According to DFT (LDA), the point defect Hg_Ga (3-fold site) in AlGa2N2P (P63mc, hexagonal) (x_Hg = 6.25%) has an electronic density of states near the Fermi level (within about 0.4 eV) of 0.059 states/eV per atom. At the HSE12 level, the ruthenium trioxide (11-20) surface (P6322, hexagonal) (film thickness 11.8 Å) shows an electronic density of states near the Fermi level (within about 0.2 eV) of 0.197 states/eV per atom. At the DFT (r2SCAN) level, the point defect Vac_O× in a sheet of Y2OBr2 (supercell size: 20 atoms) (remark: doubtful) shows a workfunction of 4.32 eV. At the DFT (PBEsol) level, the Al4NiRh2 (0001) surface (R-3m, rhombohedral) (film thickness 20.0 Å) shows a γ_surf of 1.64 J/m². According to DFT (r2SCAN), the point defect Cu_Cr in CrMoTa2N4 (P-6m2, hexagonal) (on 1 of 4 sublattice sites) has an electronic density of states near the Fermi level (within about 0.4 eV) of 0.364 states/eV per atom, a spin polarization near the Fermi level of 14.31 %, a net spin magnetic moment per cell of 6.55 μ_B and a max. atomic spin moment ms of 2.142 μ_B. At the SCAN+rVV10 level, Al4Ni2TaTi (Pmm2, orthorhombic) shows a formation energy from the elements of -0.38 eV/atom. At the DFT (PBEsol) level, V2AlFe5 (C222) (remark: doubtful) shows a formation energy from the elements of -0.14 eV/atom. At the DFT (PBEsol) level, the BiAu (10-10) surface (P63/mmc, hexagonal) (film thickness 7.9 Å) shows a γ_surf of 0.51 J/m². At the DFT (r2SCAN) level, the point defect Vac_In× (next to 12 Rh) in In3Rh7 (P-1, triclinic) (supercell size: 30 atoms) shows an average displacement of first-nearest-neighbor atoms away from the defect site of -0.100 Å and a maximum host-atom displacement of 0.150 Å. At the DFT (LDA) level, the Cd2MgSTe2 (11-20) surface (P3m1, trigonal) (film thickness 8.8 Å) shows a calculated smallest direct gap of 1.723 eV. According to DD-RSH-CAM, the point defect H_i× in Ti2HfGeO8 (Pm, monoclinic) (supercell size: 24 atoms) (remark: doubtful: a hybrid seldom loses a moment, so this one has probably kept a false state from its start) has a calculated largest gap near EF of 5.057 eV, a calculated E_gap (HOMO-LUMO) of 0.000 eV, a net spin magnetic moment per cell of 0.000 μ_B and a max. atomic spin moment ms of 0.345 μ_B. At the HISS level, the point defect Ni_Mn in Al8Mn4Ca (I4/mmm, tetragonal) (x_Ni = 12.5%) shows an electronic density of states near the Fermi level (within about 0.4 eV) of 0.304 states/eV per atom, a spin polarization near the Fermi level of -34.14 %, a net spin magnetic moment per cell of 26.09 μ_B and a max. atomic spin moment ms of 4.073 μ_B. According to DFT (PBEsol), the point defect Cu_Ga× (site 3 of 3) in Ga6Cu6Zr (C2/m, monoclinic) (supercell size: 26 atoms) has an electronic density of states near the Fermi level (within about 0.4 eV) of 0.294 states/eV per atom. According to vdW-DF-cx, the MoV6 (11-20) surface (R-3, rhombohedral) (film thickness 5.6 Å) has a workfunction of 4.29 eV. According to PET-MAD-S 1.6 (machine-learned potential), the PdBaAs (11-20) surface (P-6m2, hexagonal) (film thickness 4.3 Å) has a γ_surf of 0.80 J/m². According to DFT (LDA), the thallium nitrite (10-10) surface (P3121, trigonal) (film thickness 6.4 Å) has an ionization potential of 5.25 eV. According to MACE-MPA-0 (machine-learned potential), CuZnBa4H12 (Cmmm, orthorhombic) (remark: doubtful: the cell and its end members may not have kept one structure) has an energy of mixing ΔE_mix (reference states: Ba2CuH6 and Ba2ZnH6, both in space group I4/mmm) of -9.287 meV/atom. At the TM level, P substituting for S (next to 2 Co, 1 Cr and 1 Mg) in MgCoCrS4 (Imma) (1 in 16) shows a net spin magnetic moment per cell of 11 μ_B and a max. atomic spin moment ms of 2.868 μ_B. At the PET-OMat-S (machine-learned potential) level, Fe2Co3Ir7 (Cmmm) shows an atomic volume of 13.2 Å³ per atom. According to PET-OMat-S (machine-learned potential), Ga5Co2La (Immm, orthorhombic) has a VRH shear modulus G of 39.37 GPa, an E_Hill of 102.3 GPa, a polycrystalline Poisson's ratio ν (Hill average) of 0.299, a longitudinal sound velocity vl (polycrystalline) of 4.344 km/s, a transverse wave speed cT in a polycrystalline solid of 2.327 km/s and an elastic Debye temperature θD of 299.3 K. According to DFT (r2SCAN), Mo4WNb2Ta (P2/m, monoclinic) has a formation energy from the elements of -0.09 eV/atom. According to vdW-DF2, the Ag2Te2Se (100) surface (C2/m, monoclinic) (film thickness 6.9 Å) has a calculated energy gap of 0.00 eV. According to PET-MAD-S 1.6 (machine-learned potential), TaHf2Mg3N6 (C2/m, monoclinic) has a lowest optical phonon frequency at Γ (imaginary shown as negative) of 118.3 1/cm. According to PBEsol+U, a neutral La-on-Sr antisite in SrLaTi2O6 (I-42m) (40-atom cell) has an electronic density of states near the Fermi level (within about 0.4 eV) of 0.344 states/eV per atom. According to hybrid DFT (HSE06), the CuAgHf2 (110) surface (P4mm, tetragonal) (film thickness 14.1 Å) (remark: doubtful: it includes the strain energy of another functional's geometry) has a γ_surf of 1.82 J/m². According to optB88-vdW, Pd substituting for Ta (site 1 of 3) in TaSe2 (P-6m2) (1 in 16) (remark: doubtful: the cells may differ in a second way, such as a distortion that only some of them made, so their differences needn't come from the stated change) has an electronic density of states near the Fermi level (within about 0.4 eV) of 0.548 states/eV per atom. At the DFT (r2SCAN) level, the Co2CaSi2N (100) surface (I4/mmm, tetragonal) (film thickness 3.7 Å) shows a magnetization M of 0.34 μ_B/atom. At the rVV10 level, silver tricyanomethanide (Ima2, orthorhombic) shows an a of 7.907 Å, a unit-cell edge length b of 9.651 Å and a cell parameter along the c axis of 6.439 Å. Measurements on it find a = 8.008, b = 10.072, c = 6.228 Å (single crystal, 250 K, single-crystal X-ray diffraction, on the paper's own axes). According to optB88-vdW, a neutral Rh-on-Ga antisite in Sc3Rh2PdGa3 (P31m) (27-atom cell, from the pure elements) (remark: doubtful: it includes the strain energy of another functional's geometry) has a formation energy of 0.45 eV. At the DFT (PBEsol) level, AlFe5V4 (P4/mmm, tetragonal) shows an electronic density of states near the Fermi level (within about 0.2 eV) of 1.011 states/eV per atom, a spin polarization near the Fermi level of 60.28 %, a VRH shear modulus G of 89.19 GPa, an E_Hill of 237.3 GPa, a single-crystal elastic constant C11 of 345.2 GPa and a single-crystal elastic constant C12 of 167.0 GPa. According to r2SCAN+SOC, the point defect Vac_Ga× in GaPt2Mg (I4/mmm, tetragonal) (supercell size: 32 atoms) has an electronic density of states near the Fermi level (within about 0.4 eV) of 0.221 states/eV per atom. According to DFT (r2SCAN), Mg5HfAu6 (C2/m) has an a of 14.75 Å, a unit-cell edge length b of 6.601 Å, a cell parameter along the c axis of 4.669 Å, a mass density of 11.40 g cm⁻³, an average nearest-neighbour interatomic distance of 2.838 Å and a β (conventional cell) of 108.3 degrees.